Computed values

* NaCoZr2Cl11 (C2/m): GGA-PBE average volume per atom 26 Å3/atom
* spinel Co$_{3}$O$_{4}$: PET-OMat-S (machine-learned potential) average volume per atom 10 Å3/atom; vs lab value: volume = 9.43 Å³/atom (296 K, diffraction)